Crystal  Space group  System  Method  Theoretical Eg [eV]  observed
Al4NAs2Sb  I-4, No. 82  -  M05-2X  2.83  -
Sr3PN  Cm, No. 8  -  r²SCAN  0.87  -
layered perovskite Rb2MgF4  -  +3% [100] uniaxial strain, lateral dimensions fixed  GGA-PBEsol  6.25  -
ZrRhPt  P6_3/mmc, No. 194  cell parameters taken from TiRhPt  HSE12s  0.00  -
SnCd2Te3  Pmn2_1, No. 31  -  GW (G₀W₀@r2SCAN)  2.08  -
cooperite (PtS)  -  under biaxial strain of -2.4% in the (110) plane  r²SCAN  0.94  unstrained PtS (P42/mmc): optical gap = 1.4 eV (at an unstated temperature, by diffuse reflectance)
ordered AlP0.8Sb0.2  I-4m2, No. 119  -  HISS  1.54  -
Tl2WCl6  Fm-3m, No. 225  -  HSE  0.00  -